Calculated properties

TaSi4C5 (R3m) was studied in r2SCAN meta-GGA (remark: doubtful: it includes the strain energy of another functional's geometry), where its formation energy equals -0.2 eV per atom.
Within PBE+D3(BJ), rhombohedral ordered GaTe0.5Se0.5 (#160) is found to have an elastic constant C33 of 34.29 GPa, an elastic constant C44 of 10.21 GPa and a Poisson's ratio (Hill average) of 0.249.
hexagonal zinc telluride (#181) was studied in DFT (PBEsol), where its density equals 6.371 g/cm³, its mean distance to the nearest neighbour equals 2.664 Å, its lattice constant a equals 4.266 Å, its lattice constant c equals 9.575 Å and its shortest distance from Zn to another atom equals 2.664 Å. As measured, ZnTe (sphalerite, F-43m) has a density of 5.668 g/cm³.
orthorhombic B1 In1 N2 (#38) was studied in DFT-LDA (remark: doubtful: it includes the strain energy of another functional's geometry), where its formation energy equals -0.2 eV per atom.
Within r2SCAN+rVV10, alpha-cristobalite silicon(IV) oxide (external pressure of 3 GPa) is found to have a lowest optical phonon at the zone centre (negative if imaginary) of 86.29 cm⁻¹.
Within r2SCAN meta-GGA, monoclinic ordered Ge0.5Si0.5O2 (#4) (+0.5% [100] uniaxial strain) is found to have an energy relative to the unstrained cell of -0.004 meV/atom and a uniaxial stress, positive in tension of 0.273 GPa.
Within DFT (PBEsol), orthorhombic ordered Sn0.25Si0.75 (#42) (+2% [001] uniaxial strain) is found to have a longest distance from Sn to its first shell of neighbours of 2.629 Å and a mean transverse strain of -0.629 %.
cubic C6 Cr21 Fe2 (#225) was studied in DFT (PBE), where its volume equals 10 Å³ per atom.
Within DFT (PBEsol), cubic ordered Cd0.75Zn0.25S (#215) is found to have a shear modulus (Hill average) of 20.94 GPa, a Young's modulus (Hill average) of 56.80 GPa, an elastic constant C11 of 82.10 GPa, an elastic constant C12 of 57.79 GPa and an elastic constant C44 of 30.13 GPa.
cubic elemental selenium (#221) (relaxed from R-3m) was studied in r2SCAN+D4, where its volume equals 22 Å³ per atom. When Se (P21/c) is measured, the volume is 30.28 Å³/atom (diffraction).
Within DFT-LDA, Ge2Mn2O5 (P-3m1) (remark: doubtful: it includes the strain energy of another functional's geometry) is found to have a formation energy of -1.4 eV per atom.
rock-salt bismuth monoselenide was studied in DFT (PBE), where its density of states within about 0.2 eV of the Fermi level equals 0.750 states/eV per atom, its mean Fermi velocity equals 9.395 10⁵ m/s, its elastic constant C11 equals 107.0 GPa, its elastic constant C12 equals 29.80 GPa and its elastic constant C44 equals -9.70 GPa.
cubic Cd1 Er1 In1 Y1 (#216) was studied in PET-OMat-S (machine-learned potential), where its shear modulus (Hill average) equals 23.02 GPa, its Young's modulus (Hill average) equals 60.88 GPa, its elastic constant C11 equals 66.31 GPa, its elastic constant C12 equals 52.46 GPa, its elastic constant C44 equals 48.36 GPa and its Poisson's ratio (Hill average) equals 0.322.
tetragonal Cl5 Rb3 Zn1 (#140) was studied in DFT (PBE) (remark: doubtful: it includes the strain energy of another functional's geometry), where its formation energy equals -1.8 eV per atom.
cubic manganese aluminum (#221) was studied in PBE+SOC, where its magnetic moment equals 0.9 μB per atom.
Within PET-OMat-S (machine-learned potential), rhombohedral Al1 As2 Fe1 O6 (#160) is found to have a volume of 13 Å³ per atom.
Within DFT-LDA, hexagonal Ge1 Na6 Se1 (#187) is found to have a formation energy of -0.4 eV per atom.
Within DFT (PBEsol), tetragonal Ca1 O9 Sr2 Ti3 (#123) (external pressure of 6 GPa) is found to have a lattice constant a of 3.840 Å, a lattice constant c of 11.52 Å, a density of 4.916 g/cm³, a mean distance to the nearest neighbour of 2.073 Å, a shortest distance from Sr to its first shell of neighbours of 2.716 Å and a longest distance from Sr to its first shell of neighbours of 2.738 Å.
orthorhombic Ag1 Mo1 (#65) was studied in TPSS, where its volume equals 16 Å³ per atom.
ZrTaSi2 (Pmmm) (at 16 GPa) was studied in DFT (PBE), where its longest distance from Ta to its first shell of neighbours equals 2.615 Å and its change in volume equals -9.164 %.
Within PBE+D3(BJ), a two-dimensional (2D) nanosheet of ordered Sn0.5Ge0.5O2 (uniaxial Δa/a_0 = +1.6%, with a the shortest lattice vector) is found to have an energy relative to the unstrained cell of 2.496 meV/atom and a uniaxial stress, positive in tension of 1.780 N/m.
A two-dimensional (2D) nanosheet of Ge1 S1 Sb2 Te3 (uniaxial strain ε_yy = +1.5%, y in-plane and ⊥ shortest lattice vector) was studied in r2SCAN meta-GGA, where its energy relative to the unstrained cell equals 0.751 meV/atom and its uniaxial stress, positive in tension equals 0.811 N/m.
Within PET-OMat-S (machine-learned potential), monoclinic ordered Si0.5Ge0.5 (#8) is found to have a formation energy of 0.0 eV per atom.
Within DFT (PBEsol), rhombohedral Fe1 Pt3 Zr2 (#166) is found to have a lattice constant a of 5.271 Å, a lattice constant c of 12.24 Å, a density of 13.93 g/cm³, a mean distance to the nearest neighbour of 2.678 Å, a shortest distance from Zr to its first shell of neighbours of 2.943 Å and a longest distance from Zr to its first shell of neighbours of 3.191 Å.